Computed values

## CaBi2O4 (Fdd2)
HISS+SOC results
computed band-gap energy: 1.83 eV

## monoclinic GaAl3As2Sb2 (Cm, no. 8)
PBEsol results
orientationally averaged effective hole mass (harmonic average): 0.154 m_0
VRH shear modulus G: 33.98 GPa
Young's modulus (Voigt–Reuss–Hill average): 85.93 GPa
VRH Poisson's ratio: 0.265
hardness (Vickers, empirical estimate): 5.131 GPa
longitudinal sound speed in the polycrystalline material: 4.923 km/s

## monoclinic In4AsSb3 (C2/m, no. 12)
PET-OMat-S (machine-learned potential) results
remark: without LO-TO splitting
top zone-centre optical mode: 118 cm^-1

## trigonal TiMn2O6 (P-31m, no. 162)
PBEsol results
remark: not the ground state
maximum local spin moment: 2.446 μ_B

## monoclinic Ti8Al3 (C2/m, no. 12), Zn at the Al position (Zn(Al)) (next to 12 Ti), 1 out of 9
BEEF-vdW results
remark: doubtful: it includes the strain energy of another functional's geometry
substitution energy E_sub: 0.58 eV

## triclinic YNiZn11 (P-1, no. 2), neutral Zn vacancy (V(Zn)) (next to 10 Zn), supercell size: 26 atoms
r²SCAN+rVV10 results
electronic DOS in a window of about ±0.4 eV centered on the Fermi energy: 0.388 states/eV per atom

## rhombohedral Sc2Sb2S3Se3 (R3m, no. 160), Cl at the S position (Cl(S)) (site 1 of 3), 1 out of 12
rev-vdW-DF2 results
computed maximum gap around the Fermi energy: 1.002 eV
computed occupied-unoccupied gap: 0.000 eV

## B2NP (Pmn21)
r2SCAN results
unit cell dimension a: 2.881 Å
length of lattice vector b: 5.066 Å
lattice constant c: 4.744 Å

## rhombohedral CaMgSc4O8 (R3m, no. 160), neutral Sc vacancy (V(Sc)) (6-fold site), supercell size: 28 atoms
r2SCAN results
computed maximum gap around the Fermi energy: 3.088 eV
computed occupied-unoccupied gap: 0.550 eV

## monoclinic Bi2Te2S (C2/m, no. 12)
HSE06+D3(BJ) results
computed band-gap energy: 0.45 eV
measured: Bi2Te2S (R-3m): band gap 0.22 eV (polycrystal, from the Seebeck coefficient against temperature)

## monoclinic Ge3BiGaTe6 (Cm, no. 8)
HSE06 results
electronic DOS in a window of about ±0.4 eV centered on the Fermi energy: 0.262 states/eV per atom

## tetragonal YCoSi (P4/nmm, no. 129), (100) facet, 5.9 Å slab
r2SCAN results
avg. NN distance rNN: 2.417 Å
slab thickness between the outermost nuclei: 4.353 Å
minimum atomic pair distance r_min: 2.236 Å

## orthorhombic Mg3Y2Co2 (Cmmm, no. 65), (100) facet, 3.7 Å slab
HISS results
remark: doubtful: it includes the strain energy of another functional's geometry
surface energy σ: 0.67 J/m²

## trigonal Hf4ZrSe6Te4 (P3m1, no. 156), neutral O interstitial (O(i)), 45-atom supercell, referenced to the pure elements
SCAN+rVV10 results
remark: doubtful: it includes the strain energy of another functional's geometry
formation energy: -2.68 eV

## tetragonal Pb3S2Se (P4/mmm, no. 123), Al at the Pb position (Al(Pb)) (next to 5 S and 1 Se), 1 out of 12
GAM results
remark: doubtful: it includes the strain energy of another functional's geometry
substitution energy E_sub: 0.75 eV

## tetragonal HfZrMoZn (P4mm, no. 99), (110) facet, 4.8 Å slab
r2SCAN results
surface energy σ: 1.90 J/m²

## ZrNi4In (F-43m), Co substituting for Ni, 1 in 16
SOGGA results
substitution energy E_sub: 0.29 eV

## Ta3Nb3W2C4 (P3m1), B substituting for C (next to 3 Nb and 3 W), 1 in 16
r²SCAN+SOC results
electronic DOS in a window of about ±0.4 eV centered on the Fermi energy: 0.349 states/eV per atom

## CuBr2 (C2/m)
rev-vdW-DF2 results
electronic DOS in a window of about ±0.2 eV centered on the Fermi energy: 0.665 states/eV per atom
average band velocity magnitude at EF: 3.536 10⁵ m/s

## LaPtSn (P31m), Sb substituting for Sn, 1 in 9
r²SCAN+rVV10 results
electronic DOS in a window of about ±0.4 eV centered on the Fermi energy: 0.422 states/eV per atom

## trigonal Hf2ZrS2Se4 (P-3m1, no. 164), Nb at the Zr position (Nb(Zr)), 1 out of 4
HSE06+D3(BJ) results
remark: doubtful
net μ_spin per cell: 0.500 μ_B
maximum local spin moment: 0.275 μ_B

## trigonal TiVMo2N4 (P3m1, no. 156), (11-20) facet, 5.6 Å slab
r²SCAN+SOC results
computed band-gap energy: 0.00 eV

## trigonal Ta2W9Mo (P-3m1, no. 164), (10-10) facet, 3.9 Å slab
r2SCAN results
electronic DOS in a window of about ±0.2 eV centered on the Fermi energy: 0.755 states/eV per atom

## PtPd2Ge4 (R-3m), (10-11) surface, 13.5 Å film
GAM results
remark: doubtful: it includes the strain energy of another functional's geometry
surface energy σ: 0.42 J/m²

## Co2Al2Ge (P-3m1)
AM05 results
electronic DOS in a window of about ±0.4 eV centered on the Fermi energy: 0.614 states/eV per atom

## hexagonal CaIrSn (P-62m, no. 189), (10-10) facet, 18.6 Å slab
MS0 results
vacuum work function: 2.94 eV

## MgPbF6 (R-3), (11-20) surface, 13.3 Å film
vdW-DF3-opt2 results
valence band maximum below the vacuum level: 9.43 eV

## RbBeCl3 (Cmc21), (010) surface, 13.7 Å film
PBEsol results
surface energy σ: 0.10 J/m²

## monoclinic Ga2AlP3 (Pm, no. 6)
PBEsol results
computed maximum gap around the Fermi energy: 1.459 eV
computed occupied-unoccupied gap: 1.459 eV

## Ni2GaS3 (Cc)
rMS-RPBEl results
electronic DOS in a window of about ±0.4 eV centered on the Fermi energy: 0.779 states/eV per atom

## tetragonal BaAg2F8 (I422, no. 97)
HSE06 results
computed maximum gap around the Fermi energy: 3.995 eV
computed occupied-unoccupied gap: 3.995 eV

## InAlSe3, neutral Se vacancy (V(Se)) (next to 1 Al) in a sheet, supercell size: 45 atoms
PBEsol results
remark: doubtful
electron affinity (EA): 4.74 eV